Calculated properties

SevenNet-0 (machine-learned potential) predicts that HfMoTi2N4 [P4mm, no. 99] has a shear modulus (VRH average) of 84.19 GPa, an aggregate Young's modulus Y (VRH) of 228.3 GPa, a C11 of 418.4 GPa, a C12 of 296.6 GPa, a C13 of 145.2 GPa and a C33 of 397.1 GPa.
SevenNet-l3i5 (machine-learned potential) predicts that Sr [Fm-3m] has a shear modulus (VRH average) of 6.76 GPa, an aggregate Young's modulus Y (VRH) of 16.56 GPa, a C11 of 14.24 GPa, a C12 of 7.95 GPa, a C44 of 11.21 GPa and a Poisson's ratio νH in the Hill approximation of 0.225. Experimentally, it has a shear modulus of 6.03 GPa, a Young's modulus of 15.7 GPa (fcc, 300 K, annealed), a C11 of 17 GPa (from measured phonon spectra), a C12 of 12.04 GPa (from measured phonon spectra), a C44 of 9.9 GPa (from measured phonon spectra) and a Poisson's ratio of 0.28 (α (A1), 298 K).
PET-OMAD-S (machine-learned potential) predicts that TaNb3P4 [C2, no. 5] has a shear modulus (VRH average) of 97.24 GPa, an aggregate Young's modulus Y (VRH) of 247.8 GPa, a maximum zone-centre vibrational frequency of the computational cell of 390.8 cm-1, a mixing energy relative to NbP and TaP in the I41md structure of -1.808 meV atom⁻¹, a Poisson's ratio νH in the Hill approximation of 0.274 and a longitudinal sound speed in the polycrystalline material of 6.332 km/s.
PET-OMAD-S (machine-learned potential) gives HgAs2O6 [P-31m] a shear modulus (VRH average) of 42.41 GPa, an aggregate Young's modulus Y (VRH) of 114.9 GPa, a C11 of 287.0 GPa, a C12 of 138.8 GPa, a C13 of 72.79 GPa and a C33 of 146.6 GPa.
GGA-PBEsol gives YSeH [P-6m2, no. 187] (under uniaxial strain of +2.4% in the [11-20] direction) a shear modulus (VRH average) of 67.57 GPa, an aggregate Young's modulus Y (VRH) of 160.4 GPa, a strain energy of 4.377 meV atom⁻¹, a uniaxial stress σ (positive in tension) of 3.710 GPa and a Poisson's ratio νH in the Hill approximation of 0.187.
PET-OMAD-S (machine-learned potential) predicts that CoCu2Al [P4/mmm, no. 123] has a shear modulus (VRH average) of 78.73 GPa, an aggregate Young's modulus Y (VRH) of 204.0 GPa and a Poisson's ratio νH in the Hill approximation of 0.296.
PET-OMAD-S (machine-learned potential) predicts that LiAu3 [Pm-3m, no. 221] has a shear modulus (VRH average) of 41.65 GPa, an aggregate Young's modulus Y (VRH) of 112.0 GPa, a C11 of 161.9 GPa, a C12 of 98.65 GPa, a C44 of 50.07 GPa and a Poisson's ratio νH in the Hill approximation of 0.344.
LDA predicts that B3 beryllium selenide (at 12 GPa) has a shear modulus (VRH average) of 63.63 GPa, an aggregate Young's modulus Y (VRH) of 163.7 GPa, a C11 of 185.0 GPa, a C12 of 99.10 GPa and a C44 of 82.80 GPa.